At the LAK level, Cr2CdSe4 spinel shows a formation energy from the elements of -0.84 eV/atom.
According to HSE06+D3, hexagonal Bi2Ge3O9 [P6_3/m, no. 176] has a formation energy from the elements of -1.57 eV/atom.
At the r2SCAN0 level, cubic PrH2 [Fm-3m, no. 225] shows a formation energy from the elements of -0.80 eV/atom. As measured, it has a formation enthalpy of -207.9 kJ/mol, or -0.7184 eV/atom.
At the r2SCAN+D4 level, filled skutterudite Fe4LaSb12 shows a formation energy from the elements of -0.16 eV/atom.
According to PET-OMATPES (a learned potential that was trained on r2SCAN), at its own relaxed structure and not DFT's, L12 FePt3 [Pm-3m] has a formation energy from the elements of -0.29 eV/atom. Experimentally, FePt3 (Pm-3m) has a formation enthalpy of -82.78 kJ/mol, or -0.2145 eV/atom (high-temperature direct synthesis calorimetry).
At the BLYP level, beta-Ag2Te (remark: it relaxed far from the starting structure) shows a formation energy from the elements of -0.17 eV/atom. As measured, Ag2Te (P21/c) has a formation enthalpy of -36 kJ/mol, or -0.124 eV/atom (monoclinic, 298 K).
At the revPBE+D3 level, rock-salt CaSe [Fm-3m] shows a formation energy from the elements of -2.13 eV/atom. Measurements on it find a formation enthalpy of -368.2 kJ/mol (B1, 298.15 K).
At the PBEsol level, monoclinic NiPS3 [C2/m, no. 12] shows a formation energy from the elements of -0.29 eV/atom.